DFT results

With r²SCAN+rVV10, we obtain for K3Pt3Sb2 [R-3m] a mean atomic volume of 25.7 A^3/atom.
With PBEsol against the same mixture, we obtain for tetragonal NaCuS [P4/nmm] (compare: mixture) a formation energy with respect to competing phases (PBEsol) of 38 meV atom⁻¹.
Calculations on tetragonal Cs2CuAuI6 [I4/mmm] with r²SCAN yield an enthalpy of formation of -0.84 eV atom⁻¹.
With r²SCAN, we obtain for monoclinic NaV2O4 [P2/m] a mean atomic volume of 11.6 A^3/atom. Measurements on NaV2O4 (C2/c) find a volume of 11.58 Å³/atom (293 K, diffraction).
With r²SCAN+rVV10, we obtain for tetragonal lithium perchlorate (LiClO4) [I-42m] a net spin moment of 0.00 Bohr magnetons per atom.
Calculations on tetragonal TiRh [P4/mmm] with r²SCAN yield a crystallographic density D_x of 8.51 g/cm³, a decomposition energy (negative if stable) of 25 meV atom⁻¹, a cohesive energy of 5.85 eV atom⁻¹ and a DOS at the Fermi level of 1.23 per eV per atom. Experimentally, TiRh (phase not stated) has a density of 8.31 g/cm³.
Calculations on orthorhombic KYSn [Pnma] with r²SCAN yield a crystallographic density D_x of 3.85 g/cm³, a decomposition energy (negative if stable) of 110 meV atom⁻¹ and a cohesive energy of 3.22 eV atom⁻¹.
Calculations on GdYSc2O6 [Pmc21] with GGA-PBE yield an enthalpy of formation of -3.51 eV atom⁻¹.